DFT results

PBEsol run on Ba4Mg3Ag (P4/mmm) finished: volume = 37.3 Å³ per atom
TM run on Au3Sn2 (010) surface (Fdd2), t_film = 7.0 Å (remark: doubtful: it includes the strain energy of another functional's geometry) finished: surface energy = 0.81 J/m²
PBEsol run on LaV6Sn6 (10-11) surface (P6/mmm), t_film = 12.7 Å finished: surface energy = 1.52 J/m²
r2SCAN+rVV10 run on FePt4Ni4 (I4/mmm) finished: net moment = 0.89 μB per atom
AM05 run on 4H-zinc sulfide (P6_3mc), bromine substitutional on sulfur (Br_S) (site 1 of 2), 1/16 substitution finished: computed widest gap near the Fermi level = 1.990 eV, computed gap between filled and empty levels = 0.000 eV [measured: undoped ZnS (4H, P63mc): band gap 3.85 eV]
MACE-MPA-0 (machine-learned potential) run on WCoGe (P-62m), (10-10) surface, 20.7 Å film finished: surface energy = 2.31 J/m²
r2SCAN run on perovskite calcium ferrate(IV) (Pnma), (100) surface, t_film = 10.5 Å finished: work function = 5.84 eV
HSE06+D3 run on CdSbO2F (P2_1/m) finished: mean spacing of the layers = 5.340 Å
r2SCAN run on Be2Zn3SSe4 (Cm), neutral sulfur self-interstitial (S_i), 30-site supercell, all Δμ = 0 relative to the elemental phases finished: defect formation energy = 1.48 eV
HSE06 run on YTaN2 (P6_3/mmc) finished: density of states within about 0.2 eV of the Fermi level = 0.015 states/eV per atom
PBEsol run on Ba2SrAg (Pnma), (100) surface, 8.5 Å film finished: surface energy = 0.44 J/m²
PET-OMat-S (machine-learned potential) run on La2RuCo3 (P6_3/mmc) finished: shear modulus (Hill average) = 12.74 GPa, Young's modulus (Hill average) = 36.51 GPa, elastic constant C11 = 109.5 GPa, elastic constant C12 = 83.73 GPa, elastic constant C13 = 83.23 GPa, elastic constant C33 = 99.62 GPa
HSE06 run on LiAg3ZrSe4 (P-43m) finished: energy of formation = -0.84 eV per atom
r2SCAN run on Si3CSn2 (Cm) finished: lattice constant a = 12.66 Å, lattice constant b = 3.869 Å, lattice constant c = 5.509 Å
PBEsol run on Rb3TlTa2S2Br10 (Pmm2) finished: computed band gap = 1.51 eV
HSE06 run on FrPbBi (010) surface (Imm2), t_film = 10.8 Å finished: mean distance to the nearest neighbour = 3.422 Å, distance between the film's outermost nuclei = 10.60 Å, shortest distance between two atoms = 3.016 Å
WC run on Ba2CuZn (P63/mmc) finished: density of states within about 0.2 eV of the Fermi level = 0.755 states/eV per atom, shear modulus (Hill average) = 5.82 GPa, Young's modulus (Hill average) = 16.09 GPa, elastic constant C44 = 2.03 GPa, transverse speed of sound in a polycrystal = 1.093 km/s, elastic Debye temperature = 113.0 K
r2SCAN run on Au2InSn, (11-20) film, about 8 Å thick (on the ordered crystal's own axes) finished: density of states within about 0.2 eV of the Fermi level = 0.365 states/eV per atom
PBEsol run on RuCoNiAl (I-4m2) finished: elastic constant C12 = 203.8 GPa, elastic constant C13 = 183.3 GPa, elastic constant C33 = 241.6 GPa, elastic constant C44 = 122.1 GPa, largest spin moment on one atom = 1.285 μB, Poisson's ratio (Hill average) = 0.353
HSEsol run on phosphorus (P-3m1), freestanding sheet, number of layers: 2 finished: computed band gap = 1.82 eV [measured: P (black phosphorus, 3 layers, Cmce): optical gap 0.84 eV (few layers, 3 layers, 300 K, photoluminescence)]
r2SCAN run on NaLi2Sb (Fm-3m), neutral antisite sodium on the lithium sublattice (Na_Li), 32-atom simulation cell finished: mean outward shift of the defect site's first shell of neighbours = 0.062 Å, largest shift of a host atom = 0.069 Å
PBEsol+DMFT run on Co3B2O6 kotoite, iron substitutional on cobalt (Fe_Co) (site 1 of 2), 1/12 substitution (remark: not the ground state) finished: largest lasting moment of a d shell in the paramagnet = 3.864 μB, largest instantaneous moment of a d shell = 3.884 μB
N12 run on Ta2Nb6AsP7 (Amm2), neutral phosphorus self-interstitial (P_i), 32-site supercell, all Δμ = 0 relative to the elemental phases (remark: doubtful) finished: defect formation energy = 2.40 eV
HSE03 run on Fe3Pt2Ni2 (P-1) finished: computed band gap = 0.00 eV